Calculated properties

crystal & symmetry & system & experiment & method & remark & volume per atom [Å3/atom] \\
\hline
Sc$_2$GeSiO$_7$ & Cm & 12 GPa & - & DFT (PBE) & - & 11 \\
PdNiGe$_2$ & Pmn2$_1$ & +2.4% isotropic strain within the (001) plane & - & DFT (PBEsol) & - & 15 \\
LaYPt4Ga4 & P4mm & +2% biaxial strain in the (001) plane & - & DFT (PBEsol) & - & 19 \\
Rb2CdHfSe4 & P-6m2 & +0.75% biaxial strain in the (0001) plane & - & PET-OMAD-S (machine-learned potential) & - & 33 \\
CoCu & P-6m2 & +1% uniaxial strain along [11-20] & - & RPBE & - & 12 \\
magnesium plumbide & Fm$\bar{3}$m & - & volume 26.62 Å³/atom (diffraction) & MACE-MPA-0 (machine-learned potential) & - & 28 \\
WTiSSe3 & P3m1 & - & - & PBE+D3(BJ) & - & 20 \\
ordered W$_{0.5}$Mo$_{0.5}$O$_3$ & P4/mmm & 5 GPa & - & SevenNet-0 (machine-learned potential) & - & 14 \\
Nb$_2$CoAlS$_2$ & Pm & - & - & PET-OMat-S (machine-learned potential) & - & 15 \\
titanium dioxide & P3$_2$21 & +1.6% isotropic strain within the (0001) plane & unstrained TiO2 (P42/mnm): volume 10.41 Å³/atom (diffraction) & Buckingham (force field) & - & 22 \\
Co & Fm-3m & at 5 GPa & Co (Fm-3m) at ambient pressure: volume 11.17 Å³/atom (diffraction) & EAM (force field) & - & 11 \\
ZnSnAl$_4$O$_8$ & C2/m & - & - & DFT (PBEsol) & - & 11 \\
Ca$_2$BiNbO$_6$ & P4/mmm & - & - & DFT (PBEsol) & - & 15 \\
TiMoSi2 & Pmm2 & - & - & DFT-LDA & - & 14 \\
ordered Sc$_{0.5}$Ga$_{0.5}$N & P3m1 & - & - & DFT-LDA & - & 12 \\
WMoSTe$_3$ & P3m1 & - & - & rev-vdW-DF2 & - & 24 \\
Zr$_2$InC MAX phase & - & -3% isotropic strain within the (0001) plane & - & DFT (PBEsol) & - & 17 \\
sulfur & P3$_2$21 & - & S (Fddd): volume 25.76 Å³/atom (298 K, diffraction) & DFT-LDA & doubtful: it relaxed to a cell whose proportions differ from the given one's by over 8% & 21 \\
A15 Mo3Si & Pm-3n & - & volume 14.64 Å³/atom (diffraction) & SevenNet-l3i5 (machine-learned potential) & - & 15 \\
Cd4S3Se & Cm & at 2 GPa & - & PET-OMAD-S (machine-learned potential) & - & 25 \\
gold(I) iodide & Cmcm & - & AuI (P42/ncm): volume 32.48 Å³/atom (diffraction) & r2SCAN meta-GGA & - & 29 \\
MnFe$_2$ & C2/m & ε_[100] = -1.5%, uniaxial & - & MACE-MPA-0 (machine-learned potential) & - & 11 \\
orthorhombic nickel germanide & - & - & volume 13.40 Å³/atom (diffraction) & DFT (PBEsol) & - & 13 \\
hcp platinum & - & +3% isotropic strain within the (0001) plane & unstrained Pt (Fm-3m): volume 15.09 Å³/atom (diffraction) & DFT (PBE) & - & 16 \\
Ge$_2$BiSb$_3$Te$_8$ & Cm & 1 GPa & - & rev-vdW-DF2 & - & 31 \\
BAl$_3$N$_4$ & P$\bar{4}$3m & - & - & LAK & - & 9 \\
W$_3$Mo$_4$ & R3m & ε_[0001] = +1.5%, uniaxial & - & PET-OMAD-S (machine-learned potential) & - & 16 \\
PbSc$_2$B$_2$O$_7$ & R32 & - & - & MACE-MPA-0 (machine-learned potential) & - & 17 \\
YScInN$_3$ & P$\bar{3}$m1 & +3% isotropic strain within the (0001) plane & - & DFT (PBE) & - & 14 \\
magnesium metastannate & R3m & - & - & rev-vdW-DF2 & - & 14 \\
Zr$_3$Si$_3$N$_8$ & P$\bar{6}$ & -0.8% isotropic strain within the (0001) plane & - & PET-MAD-S 1.6 (machine-learned potential) & - & 13 \\
NaLiClBr & R3m & 0.5 GPa & - & MACE-MPA-0 (machine-learned potential) & - & 22 \\